Within MACE-MPA-0 (machine-learned potential), ordered Si0.5Sn0.5 [#15] (ε_biax = +1% in the (001) plane, all other strains zero) is found to have a strain energy per atom of 2.133 meV per atom and a ⟨σ∥⟩ (tension positive) of 1.222 GPa.

Within DFT (PBE), BaHfFe2Si2 [#99] ((100) plane strained biaxially by +0.8%) is found to have an atomic volume of 20.8 A^3/atom.

Within DFT (PBE), Ti2MoRu [#10] is found to have a heat of formation of -0.25 eV atom⁻¹.

Within DFT (PBEsol), Ba2Fe4P3Br3 [Amm2] (-1.5% uniaxial strain along [100]) is found to have an atomic volume of 22.0 A^3/atom.

ordered Mg0.5Zn0.5O [#26] (uniaxially strained by +3% along [100]) was studied in DFT (PBEsol), where its lowest optical-branch frequency at the BZ center (negative for an imaginary mode) equals 101.2 cm⁻¹, its average high-frequency dielectric constant equals 3.793 and its long-wavelength index of refraction (isotropic average) equals 1.948.

CdMnTe2 [#8] was studied in HSE03 (remark: doubtful: the step to a band edge, which was taken from another method's bands, may not hold here), where its computed energy band gap equals 2.07 eV. Experimentally, CdMnTe2 (alloy, F-43m) has a band gap of 2.2 eV (293 K, optical absorption edge).

Within rSCAN, HfPd2Te4Se2 [#156] ((0001) plane strained biaxially by -1.6%) is found to have a N(E) within ~0.2 eV of EF of 0.456 states/eV per atom.

Within DFT (PBEsol), GeSi2N4 [#6] ((100) plane strained biaxially by +0.5%) is found to have an atomic volume of 11.3 A^3/atom.

HfMoSe5 [I4mm] was studied in DFT (PBE) (remark: without LO-TO splitting), where its ω_max(Γ) equals 301 cm⁻¹.

AuAg [#166] (initialized in the R-3m phase) was studied in DFT (PBE), where its computed energy band gap equals 0.00 eV.

Within DFT (LDA), SnGeTe2 [Pmn21] is found to have an atomic volume of 27.9 A^3/atom.

Within EAM (force field), AgCuAl2 [#187] (remark: doubtful: it relaxed to a cell whose proportions differ from the given one's by over 8%) is found to have an atomic volume of 15.6 A^3/atom.

Pt3NiSe4 [#160] was studied in DFT (PBE), where its N(E) within ~0.2 eV of EF equals 0.562 states/eV per atom.

Si2CO6 [#21] was studied in DFT (PBEsol), where its heat of formation equals -2.18 eV atom⁻¹.

Within DFT (LDA), ordered GeSe0.75Te0.25 [#6] (remark: doubtful: it relaxed to a cell whose proportions differ from the given one's by over 8%) is found to have a computed energy band gap of 0.15 eV.

Within PET-OMAD-S (machine-learned potential), Cd2HgSeTe2 [#119] is found to have a polycrystalline shear modulus in the Voigt-Reuss-Hill approximation of 12.32 GPa, a Hill-averaged Young's modulus of 33.76 GPa, a C11 of 64.89 GPa, a C12 of 26.72 GPa, a C13 of 38.70 GPa and a C33 of 50.78 GPa.